We ran WC on CrFe2Ru (I4/mmm, No. 139) (remark: doubtful) and found that its calculated bandgap is 0.00 eV.
When YTlSeTe (P-6m2, No. 187) is calculated with BEEF-vdW, the single-crystal elastic constant C13 is 19.92 GPa, the single-crystal elastic constant C33 is 57.61 GPa, the single-crystal elastic constant C44 is 17.84 GPa, the Poisson's ratio ν_H in the Hill approximation is 0.261, the longitudinal wave speed c_L in a polycrystal is 3.017 km s⁻¹ and the aggregate shear-wave velocity V_S is 1.717 km s⁻¹.
When MgIr2Se6 (Cmmm) is calculated with DFT-LDA, the electronic density of states near the Fermi level (within about 0.4 eV) is 0.816 states/eV per atom.
We ran DFT (PBEsol) on MgZn2O3 (I-4m2, No. 119) and found that its cell volume per atom is 11.8 A^3/atom.
We ran MACE-MPA-0 (machine-learned potential) on BaPdZn3 (Pm-3m, No. 221) (under an applied pressure of 6 GPa) and found that its cell volume per atom is 22.3 A^3/atom.
We ran r2SCAN-L on Ag2CuAl3 (P3m1, No. 156) (remark: doubtful) and found that its electronic density of states near the Fermi level (within about 0.2 eV) is 0.261 states/eV per atom.
When Nb4GaC3 (P6_3/mmc, No. 194) (-0.8% (0001) biaxial strain) is calculated with r2SCAN meta-GGA, the ε_zz (z normal to the (0001) plane) is 0.662 %.
When Sr3HfTiO7 (I4mm) (+2.25% biaxial strain in the (110) plane) is calculated with DFT (PBEsol), the strain energy is 11.10 meV per atom and the mean in-plane stress (negative in compression) is 5.713 GPa.
When Al3B2N3As2 (R3m) is calculated with HSE06 hybrid DFT, the calculated bandgap is 0.00 eV.
We ran MACE-MPA-0 (machine-learned potential) on RhNiAgRu3 (Amm2) and found that its formation energy from the elements is 0.46 eV/atom.
We ran r2SCAN+D3(BJ) on C48H20Cl4 (P-1, No. 2) and found that its cell volume per atom is 10.4 A^3/atom. Experimentally, it has a volume of 10.75 Å³/atom (200 K, diffraction).
When Ti2TaNi (P4/mmm, No. 123) is calculated with DFT (PBEsol), the formation energy from the elements is -0.18 eV/atom.
When LaFeO3 (Imma, No. 74) is calculated with r2SCAN meta-GGA, the net magnetization is 0.99 Bohr magnetons per atom. Experiment gives LaFeO3 (orthorhombic perovskite, Pnma) a saturation moment per atom of 0.0088 μB (single crystal, in a saturating field, weak ferromagnetic moment of canted antiferromagnet, bulk).
When AuCu5 (Pmmn, No. 59) (ε = +1.5% along [001], all other strain components zero) is calculated with r2SCAN meta-GGA, the electronic density of states near the Fermi level (within about 0.4 eV) is 0.287 states/eV per atom, the strain energy is 1.677 meV per atom and the applied uniaxial stress (σ > 0 for tension) is 3.256 GPa.
When WN (P63mc) (started as P63mc) is calculated with DFT (PBEsol), the cell volume per atom is 10.0 A^3/atom. In experiments on WN (P-6m2), the volume is 10.23 Å³/atom (diffraction).
When Li4UO5 (I4/m, No. 87) (+2.25% (001) biaxial strain) is calculated with HSE06 hybrid DFT, the cell volume per atom is 10.3 A^3/atom.